PBEsol+SOC run on TaVIr2 (I-4m2, #119) finished: density of states within about 0.2 eV of the Fermi energy = 0.872 states/eV per atom
DSH run on CsNaOsO4 (I-4, #82) finished: calculated energy gap = 5.10 eV
AM05 run on SrMoF6 (P312), +1.6% biaxial strain in the (11-20) plane finished: volume = 16.4 Å3/atom
rMS-RPBEl run on Zn2VO4 (C2/m, #12) finished: calculated energy gap = 0.62 eV
GGA-PBEsol run on MgLaZn2Cd (I-4m2, #119) finished: lowest zone-center optical phonon frequency (negative if imaginary) = 87.67 cm-1
SevenNet-0 (machine-learned potential) run on MgPdZn2 (P4/mmm) finished: lowest zone-center optical phonon frequency (negative if imaginary) = 101.1 cm-1
r²SCAN run on Ba3In2O6 (I4/mmm, #139), (110)-plane biaxial strain: +2% finished: unit-cell edge length a = 4.221 angstrom, c-axis length = 22.09 angstrom, crystal density = 6.229 g/cm³, average distance from each atom to its closest neighbor = 2.276 angstrom, minimum distance from In to its nearest neighbors = 2.094 angstrom, longest In–neighbour distance in the first coordination sphere = 2.150 angstrom; vs experiment: unstrained Ba3In2O6 (I4/mmm): a = 4.192, c = 21.689 Å (diffraction)
PET-OMat-S (machine-learned potential) run on CGe7 (Pmm2, #25) finished: lowest zone-center optical phonon frequency (negative if imaginary) = 62.88 cm-1